Simulation summary

orthorhombic RuCu₂Al₄ [Cmmm]
functional: GGA-PBEsol
volume: 14.2 Å³/atom

monoclinic HfTaSnSe₆ [Cm]
functional: rev-vdW-DF2
volume: 24.7 Å³/atom

ScTaPt4Ga2 [P-6m2]
functional: HSE12s+SOC
volume: 16.5 Å³/atom

orthorhombic AtIBr₂ [Cmc2₁], at a pressure of 2 GPa
functional: rVV10
volume: 35.1 Å³/atom

trigonal CsLiHgF₆ [P3̄1m]
functional: r²SCAN
volume: 18.1 Å³/atom

Na2ZnBr4 [Cmmm]
functional: BEEF-vdW
volume: 29.3 Å³/atom
expt.: Na2ZnBr4 (Pnma): volume 29.81 Å³/atom (diffraction)

orthorhombic Pt₅Ru₂Al₇ [Cmmm]
functional: r²SCAN
volume: 13.9 Å³/atom

monoclinic Cs₂Sr₂STe₂ [C2/m]
functional: HSE
volume: 47.4 Å³/atom

tetragonal TaCo₂Al₅ [I4/mmm]
functional: r2SCAN+rVV10
volume: 13.4 Å³/atom

rhombohedral ordered In₀.₄Al₀.₆P₀.₄Sb₀.₆ [R3m]
functional: GGA-PBEsol
volume: 27.6 Å³/atom

VW3Se7Te [P3m1]
functional: HSE06+D3(BJ)
volume: 19.4 Å³/atom

Sc2InO [R-3m]
functional: MACE-MPA-0 (machine-learned potential)
volume: 17.1 Å³/atom